First-principles data

formula & space group & case & method & remark & ω_max(Γ) [1/cm] & measured \\
\hline
ScCuS₂ & P4̄2₁m, #113 & - & DFT-r2SCAN & without LO-TO splitting & 367 & - \\
skippenite (Bi₂Se₂Te) & R3̄m, #166 & 3 GPa & rev-vdW-DF2 & without LO-TO splitting & 173 & Bi2Se2Te (rhombohedral tetradymite-type, R-3m) at ambient pressure: highest zone-centre phonon = 159 cm⁻¹ (300 K, polarised micro-Raman) \\